Simulation summary

rhombohedral Pb2 S1 Te1 [#166], +3% biaxial strain in (0001), no Poisson relaxation | r²SCAN | energy relative to the unstrained cell 17.66 meV/atom | mean in-plane stress, positive in tension 2.936 GPa
orthorhombic Ge1 Si3 Ti4 [#47], ε_biax = +1% in the (010) plane | PBEsol (remark: doubtful) | energy relative to the unstrained cell 1.744 meV/atom
hexagonal C2 Zr3 [#194] | vdW-DF-cx | calculated band gap 0.00 eV
La3Sc [Imm2], +2.4% uniaxial strain along [010] | SCAN | mean Fermi velocity 1.880 10⁵ m/s
monoclinic In1 N4 Sc1 Y2 [#10] | PBE | calculated band gap 0.81 eV
alpha-silicon nitride, under uniaxial strain of -0.5% in the [0001] direction | GFN1-xTB (tight binding) | volume 11.4 Å³/atom; vs lab value: unstrained Si3N4 (P31c): volume = 10.49 Å³/atom (diffraction)
orthorhombic Nb1 O3 Sr1 [#74] | r²SCAN (remark: doubtful: it includes the strain energy of another functional's geometry) | energy relative to the Pm-3m structure -9.08 meV/atom
Hg2TeS [P4/mmm], at 1 GPa | PBEsol | volume 23.7 Å³/atom
orthorhombic As1 B3 P1 Sb1 [#44] | PBE (remark: doubtful: it includes the strain energy of another functional's geometry) | formation energy 0.08 eV/atom
rhombohedral manganese(II) oxide [#166] | HSE06 | calculated band gap 2.89 eV; vs lab value: MnO (Fm-3m): band gap = 3.6 eV (298 K)
rhombohedral Si1 Sn1 [#166] | GLLB-SC | calculated band gap 0.73 eV
cubic Ag1 Li2 Sn1 [#216] | r2SCAN+D3(BJ) | density of states within about 0.2 eV of the Fermi level 0.251 states/eV per atom | mean Fermi velocity 10.56 10⁵ m/s
hexagonal B1 Co4 Y1 [#191] | PBEsol | density of states within about 0.4 eV of the Fermi level 1.135 states/eV per atom | spin polarisation near the Fermi level -52.90 % | largest spin moment on one atom 1.565 μB; vs lab value: ordered moment = 1.6 μB (for Co, the larger of two different cobalt moments)
rhombohedral silver [#166] | optB88-vdW | density of states within about 0.2 eV of the Fermi level 0.283 states/eV per atom | mean Fermi velocity 13.47 10⁵ m/s
monoclinic In1 N4 Sc3 [#15] | r²SCAN | energy relative to the C2/m order with 46% unlike pairs -7.094 meV/atom
rhombohedral Fe1 Mo6 V6 [#166] | PBE | volume 14.4 Å³/atom
monoclinic Ir1 Mn3 Mo3 Pt1 [#6] | PET-OMat-S (machine-learned potential) | bulk modulus 239 GPa
tetragonal Br1 Cl1 Li6 O2 [#123], under uniaxial strain of +2.4% in the [001] direction | PBEsol+D3(BJ) | energy relative to the unstrained cell 1.864 meV/atom | uniaxial stress, positive in tension 2.128 GPa
rock-salt AgCl [Fm-3m] | r2SCAN+D3(BJ) | bulk modulus 56 GPa; vs lab value: bulk modulus = 43.9 GPa
monoclinic Ge1 Si1 [#11], ε_biax = +1% in the (001) plane | PBE | calculated smallest direct gap 0.628 eV
monoclinic In1 Li4 O6 V1 [#8] | PBEsol | lowest optical phonon at the zone centre (negative if imaginary) 123.1 cm⁻¹
Li4PbSe2I2 [P4/mmm], +1.2% uniaxial strain along [100] | PBE | lowest optical phonon at the zone centre (negative if imaginary) 10.07 cm⁻¹
hexagonal zirconium nitride [#194] | WC | density of states within about 0.2 eV of the Fermi level 0.266 states/eV per atom
monoclinic Co7 Rh1 [#12], +2% [001] uniaxial strain, lateral dimensions fixed | PET-OMat-S (machine-learned potential) | energy relative to the unstrained cell 4.340 meV/atom | uniaxial stress, positive in tension 6.066 GPa